DFT results

Task: estimate the r2SCAN+rVV10 result for orthorhombic Ra₂PrInSe₅ in No. 36.
Answer: volume 32.2 Å³ per atom

Task: estimate the r²SCAN result for monoclinic TiCrSi₄ in No. 3.
Answer: volume 12.8 Å³ per atom

Q: What does r2SCAN+rVV10 give for orthorhombic Er₂GaS in No. 63?
A: The volume is 21.2 Å³ per atom.

Q: What does r2SCAN+U give for rhombohedral MgVO₂ in No. 166?
A: The volume is 9.7 Å³ per atom.

Task: estimate the r2SCAN+rVV10 result for rhombohedral Ba₃Te₂O₉ in No. 167.
Answer: volume 14.9 Å³ per atom
Experimentally, Ba3Te2O9 (P63/mmc) has a volume of 15.19 Å³/atom (diffraction).

Q: What does r²SCAN give for rhombohedral Zr₅Sn₂C₃ in No. 166?
A: The volume is 17.1 Å³ per atom.

Task: estimate the HSEsol result for AgGaTe2 in I-42d.
Answer: volume 29.7 Å³ per atom
In experiments on AgGaTe2 (I-42d), the volume is 29.51 Å³/atom (diffraction).

Task: estimate the r2SCAN+rVV10 result for monoclinic BaGaBi₂ in No. 15.
Answer: volume 32.6 Å³ per atom